Computed values

Calculations on tetragonal Al2CuAuSe4 (space group I-4, tetragonal) (shear strain of +3.38% between the [100] and [001] directions) with DFT-HSE06 (remark: without LO-TO splitting) yield a highest Γ-point phonon frequency of 369 1/cm.
With HISS+SOC, we obtain for tetragonal SnCs2Cl2I2 (space group I4/mmm, tetragonal) ((100) biaxial strain, ε = +0.8%) (remark: without LO-TO splitting) a highest Γ-point phonon frequency of 112 1/cm.
Calculations on monoclinic InRb2CsBr3Cl (space group Pm, monoclinic) ((001) biaxial strain, ε = +0.8%) with DFT-PBEsol (remark: without LO-TO splitting) yield a highest Γ-point phonon frequency of 133 1/cm.
Calculations on monoclinic Si3C2 (space group Cm, monoclinic) ((001) biaxial strain, ε = -1.6%) with MEAM (force field) (remark: doubtful: it relaxed to a cell whose proportions differ from the given one's by over 8%; without LO-TO splitting) yield a highest Γ-point phonon frequency of 1548 1/cm.
With DFT-PBEsol, we obtain for orthorhombic Ba3GeO (space group Imma, orthorhombic) (remark: without LO-TO splitting) a highest Γ-point phonon frequency of 304 1/cm.
With HISS, we obtain for rhombohedral FeCsF6 (space group R-3m, rhombohedral) (remark: without LO-TO splitting) a highest Γ-point phonon frequency of 705 1/cm.
Calculations on cubic LuSr2PO6 (space group Fm-3m, cubic) (initial space group R-3) with DFT-PBEsol (remark: without LO-TO splitting) yield a highest Γ-point phonon frequency of 834 1/cm.
With DFT-HSE06, we obtain for rhombohedral Na4KBr5 (space group R-3m, rhombohedral) (remark: without LO-TO splitting) a highest Γ-point phonon frequency of 192 1/cm.
With DFT-r2SCAN, we obtain for tetragonal HgPdYGe2 (space group I-4m2, tetragonal) (remark: without LO-TO splitting) a highest Γ-point phonon frequency of 278 1/cm.
Calculations on WPtCd (space group P4/nmm) with MACE-MPA-0 (machine-learned potential) (remark: without LO-TO splitting) yield a highest Γ-point phonon frequency of 156 1/cm.
Calculations on orthorhombic SnZnCu2S2Te2 (space group Fmm2, orthorhombic) with DFT-r2SCAN (remark: without LO-TO splitting) yield a highest Γ-point phonon frequency of 288 1/cm.
Calculations on orthorhombic AlGa2In2P5 (space group Imm2, orthorhombic) with PET-OMAD-S+D3(BJ) (machine-learned potential) (remark: without LO-TO splitting) yield a highest Γ-point phonon frequency of 437 1/cm.
Calculations on 3C-SiC (space group F-43m, cubic) ((111) biaxial strain, ε = +1%) with MACE-MPA-0 (machine-learned potential) (remark: without LO-TO splitting) yield a highest Γ-point phonon frequency of 738 1/cm. When unstrained SiC (3C (zinc blende), F-43m) is measured, the highest zone-centre phonon is 797.5 cm⁻¹ (292 K, FTIR reflectance).
With DFT-r2SCAN, we obtain for monoclinic Al2Ag2STe3 (space group C2, monoclinic) (pressurized to 1.5 GPa) (remark: without LO-TO splitting) a highest Γ-point phonon frequency of 413 1/cm.
With rVV10, we obtain for monoclinic Sb2O3 (space group P2_1/c, monoclinic) (remark: without LO-TO splitting) a highest Γ-point phonon frequency of 575 1/cm. As measured, Sb2O3 (Pccn) has a highest zone-centre phonon of 683 cm⁻¹ (by Raman scattering).
Calculations on C15 Ni2Gd with DFT-PBEsol (remark: without LO-TO splitting) yield a highest Γ-point phonon frequency of 267 1/cm.